Calculated properties

[DFT (PBEsol)] MgPb4Se5 [C2/m, monoclinic] (remark: without LO-TO splitting): highest phonon wavenumber at q = 0 (without LO–TO splitting) = 192 cm^-1
[PET-OMat-S (machine-learned potential)] Cr2Ir [Cmcm, orthorhombic], +3.38% shear deformation between [100] and [010] (remark: without LO-TO splitting): highest phonon wavenumber at q = 0 (without LO–TO splitting) = 270 cm^-1
[PBEsol+D3] CaAgLaGa [F-43m, cubic] (remark: without LO-TO splitting): highest phonon wavenumber at q = 0 (without LO–TO splitting) = 172 cm^-1
[DFT (PBEsol)] HfZr3C [Pm-3m, cubic] (remark: without LO-TO splitting): highest phonon wavenumber at q = 0 (without LO–TO splitting) = 516 cm^-1
[DFT (r2SCAN)] YP5 [P21/m] (remark: without LO-TO splitting): highest phonon wavenumber at q = 0 (without LO–TO splitting) = 506 cm^-1
[DFT (r2SCAN)] Ta3Nb5Pt2 [Amm2, orthorhombic], +1.2% shear deformation between [010] and [100] (remark: without LO-TO splitting): highest phonon wavenumber at q = 0 (without LO–TO splitting) = 235 cm^-1
[DFT (r2SCAN)] VPd2Ag [P4/mmm] (remark: without LO-TO splitting): highest phonon wavenumber at q = 0 (without LO–TO splitting) = 276 cm^-1
[DFT (PBEsol)] ZrTiCo2Cu2In2 [P-4m2, tetragonal], (110) biaxial strain, ε = +0.8% (remark: without LO-TO splitting): highest phonon wavenumber at q = 0 (without LO–TO splitting) = 239 cm^-1
[hybrid DFT (HSE06)] PdAuAgIn [I-4m2, tetragonal] (remark: without LO-TO splitting): highest phonon wavenumber at q = 0 (without LO–TO splitting) = 159 cm^-1
[hybrid DFT (HSE06)] HfNbSnC [P-3m1] (remark: without LO-TO splitting): highest phonon wavenumber at q = 0 (without LO–TO splitting) = 633 cm^-1
[DFT (r2SCAN)] Ir4P4TeSe3 [R3, rhombohedral] (remark: without LO-TO splitting): highest phonon wavenumber at q = 0 (without LO–TO splitting) = 419 cm^-1
[r2SCAN+rVV10] SnPtS2Se2 [C2/m, monoclinic] (remark: without LO-TO splitting): highest phonon wavenumber at q = 0 (without LO–TO splitting) = 326 cm^-1
[DFT (r2SCAN)] BaTeF6 [C2/m, monoclinic], using the SrTeF6 cell parameters (remark: without LO-TO splitting): highest phonon wavenumber at q = 0 (without LO–TO splitting) = 548 cm^-1
[DFT (PBEsol)] MgIn2GeN4 [I-42m, tetragonal] (remark: without LO-TO splitting): highest phonon wavenumber at q = 0 (without LO–TO splitting) = 678 cm^-1
[DFT (PBEsol)] B-divanadium pentoxide [C2/c, monoclinic], (010) biaxial strain, ε_∥ = +4.5%, ε_⊥ = 0 (remark: without LO-TO splitting): highest phonon wavenumber at q = 0 (without LO–TO splitting) = 924 cm^-1 [measured: unstrained V2O5 (Pmmn): highest zone-centre phonon = 992 cm⁻¹ (Raman spectroscopy)]
[DFT (PBEsol)] CsRbAgSb [P21/m, monoclinic] (remark: without LO-TO splitting): highest phonon wavenumber at q = 0 (without LO–TO splitting) = 193 cm^-1
[DFT (r2SCAN)] dimagnesium titanate [C2/m, monoclinic], using the Mg2HfO4 cell parameters (remark: without LO-TO splitting): highest phonon wavenumber at q = 0 (without LO–TO splitting) = 655 cm^-1 [measured: unstrained Mg2TiO4 (alloy, Fd-3m): highest zone-centre phonon = 728 cm⁻¹ (Raman spectroscopy)]
[DFT (r2SCAN)] Nb5Pd [Cmmm], +2% biaxial strain in the (010) plane (remark: without LO-TO splitting): highest phonon wavenumber at q = 0 (without LO–TO splitting) = 222 cm^-1
[HSE06+D3(BJ)] WMoS3Te [P3m1] (remark: without LO-TO splitting): highest phonon wavenumber at q = 0 (without LO–TO splitting) = 489 cm^-1
[DFT (r2SCAN)] CaLaCoGa [F-43m, cubic] (remark: not the ground state; without LO-TO splitting): highest phonon wavenumber at q = 0 (without LO–TO splitting) = 183 cm^-1
[DFT (r2SCAN)] GeSi4 [I-4m2, tetragonal] (remark: without LO-TO splitting): highest phonon wavenumber at q = 0 (without LO–TO splitting) = 503 cm^-1
[PET-OMat-S (machine-learned potential)] Cs2AuAlH6 [Cm] (remark: without LO-TO splitting): highest phonon wavenumber at q = 0 (without LO–TO splitting) = 2025 cm^-1
[PET-MAD-S 1.6 (machine-learned potential)] MgAgAs [P4/nmm, tetragonal], using the MgAgSb cell parameters (remark: without LO-TO splitting): highest phonon wavenumber at q = 0 (without LO–TO splitting) = 206 cm^-1
[DFT (PBEsol)] ZnReO3 [R-3, rhombohedral], using the ZnMnO3 cell parameters (remark: without LO-TO splitting): highest phonon wavenumber at q = 0 (without LO–TO splitting) = 821 cm^-1